1. SrCaZnP2 (space group No. 36): PET-OMat-S+D3(BJ) (machine-learned potential) (remark: without LO-TO splitting) highest optical phonon frequency at Γ 301 1/cm
2. Ca2Ga6SiGe (space group Amm2): GGA-PBEsol theoretical E_g 0.00 eV
3. Ag2GeSSe2 (space group No. 36), +2.4% equibiaxial strain in (001): HSE distance from silver to the furthest atom in its first coordination sphere 2.783 angstrom, perpendicular strain ε_⊥ along the (001) normal -2.119 %
4. W2ZrS5Te (space group No. 156): SCAN+rVV10 electronic density of states near the Fermi level (within about 0.2 eV) 0.217 states/eV per atom
5. ordered W0.25Mo0.75S0.5Se1.5 (space group No. 156): r2SCAN+D3(BJ) ρ 7.060 g cm⁻³, avg. NN distance r_NN 2.487 angstrom, cell parameter a 3.267 angstrom, c-axis lattice parameter 25.68 angstrom, mean bond length between the W site and its 6 nearest neighbours 2.524 angstrom
6. ordered Mo0.5W0.5Co2Ni (space group No. 65), -2.4% equibiaxial strain in (010): HSE theoretical E_g 0.00 eV
7. BeHgPbSe4 (space group I-4): GGA-PBEsol lowest zone-centre optic mode frequency (negative when imaginary) 44.42 1/cm
8. NaLaRuH6 (space group No. 216): PBEsol+U+SOC theoretical direct band gap 2.319 eV
9. TaWTiS6 (space group No. 8): r2SCAN+D3(BJ) electronic density of states near the Fermi level (within about 0.2 eV) 0.348 states/eV per atom
10. WZnAl2 (space group No. 119): SevenNet-0 (machine-learned potential) E_form -0.09 eV atom⁻¹
11. Ag2SbInSe4 (space group No. 40): EV93 direction-averaged hole mass m_h (harmonic mean) 0.759 m_0
12. Ba2LaNbO6 (space group C2/m): HSE V/N 16.0 Å³/atom; vs observed: volume = 15.61 Å³/atom (300 K, diffraction)